Calculated properties

1. Nb (Fddd): EAM (force field) V/N 18.3 Å³/atom; vs observed: Nb (Im-3m): volume = 18.07 Å³/atom (diffraction)
2. YIn (Cmcm): PBEsol V/N 26.6 Å³/atom; vs observed: YIn (Pm-3m): volume = 27.65 Å³/atom (diffraction)
3. TlSe-type InGaTe2, at a pressure of 2 GPa: HISS+SOC V/N 28.6 Å³/atom
4. CdSnTeO6 (P312): r2SCAN V/N 12.9 Å³/atom